First-principles data

Calculations on Cd3 Mg1 Po4 (P-43m) with PET-MAD-S 1.6+D3(BJ) (machine-learned potential) yield a volume of 37.0 Å³/atom.
Calculations on Ga2 In1 (I4/mmm) (+2% [100] uniaxial strain) with DFT-r2SCAN yield a calculated band gap of 0.00 eV.
Calculations on Pt2Pd3Cu (P4/mmm) (+1.6% uniaxial strain along [100]) with DFT-r2SCAN yield a density of states within about 0.2 eV of the Fermi level of 1.413 states/eV per atom, an energy relative to the unstrained cell of 1.693 meV/atom and a uniaxial stress, positive in tension of 2.351 GPa.
With rSCAN, we obtain for Ag2 Mg1 Mn2 O6 (R-3) a magnetic moment of 0.55 μB/atom.
Calculations on C5 Cr1 Si3 W1 (P3m1) with DFT-PBEsol yield a density of states within about 0.2 eV of the Fermi level of 0.365 states/eV per atom, a spin polarisation near the Fermi level of 5.56 % and a largest spin moment on one atom of 1.631 μB.
Calculations on Al3 Ga2 P8 Sc3 (Cmm2) (ε_biax = +1.6% in the (001) plane) with DFT-PBEsol yield a volume of 22.5 Å³/atom.
With DFT-PBEsol, we obtain for Cd2 In1 O6 Sb1 (R3) (+0.75% [0001] uniaxial strain) a hole mass (harmonic mean over directions) of 2.170 m_e, an energy relative to the unstrained cell of 0.223 meV/atom and a uniaxial stress, positive in tension of 0.977 GPa.
Calculations on Cs2CaCd2S4 (C2/m) with DFT-PBEsol yield an electron effective mass of 0.27 m_e.
With DFT-r2SCAN, we obtain for a free-standing 2D crystal of Ga1 In3 Te4 (-1.5% uniaxial strain along the shortest lattice vector) a calculated band gap of 1.77 eV.
With SOGGA11, we obtain for Zr2Co2Cu (C2/c) a density of states within about 0.2 eV of the Fermi level of 1.009 states/eV per atom.
With DFT-r2SCAN, we obtain for Co1 Fe2 Ni1 Pt2 (P4mm) a transverse speed of sound in a polycrystal of 2.594 km/s and an elastic Debye temperature of 368.1 K.
Calculations on wurtzite CdTe (P63mc) with WC yield an elastic constant C33 of 71.86 GPa, an elastic constant C44 of 11.68 GPa, a Poisson's ratio (Hill average) of 0.350, a longitudinal speed of sound in a polycrystal of 3.209 km/s, a transverse speed of sound in a polycrystal of 1.540 km/s and an elastic Debye temperature of 159.2 K. Measurements on CdTe (F-43m) find a Poisson's ratio of 0.4. Measurements on CdTe (sphalerite, F-43m) find a Debye temperature of 158 K (best fit to thermal property data). Measurements on CdTe (zincblende, F-43m) find a longitudinal speed of sound of 3.4 km/s (300 K) and a transverse speed of sound of 1.7 km/s (300 K).
With DFT-r2SCAN, we obtain for Ga2 N5 Sc2 Y1 (R3m) an electron effective mass of 0.45 m_e.
With DFT-PBEsol, we obtain for gamma-nickel orthosilicate a formation energy of -1.58 eV/atom. Measurements on Ni2SiO4 (Fd-3m) find a formation enthalpy of -1390 kJ/mol, or -2.058 eV/atom (powder, 298.15 K).
With DFT-PBEsol, we obtain for HfNi2Si2 (I4/mmm) (+0.75% uniaxial strain along [100]) a calculated band gap of 0.00 eV.
With PET-MAD-S 1.6 (machine-learned potential), we obtain for Ag1 Au1 Cl6 (P312) (ε_biax = +2.25% in the (0001) plane) a volume of 24.4 Å³/atom.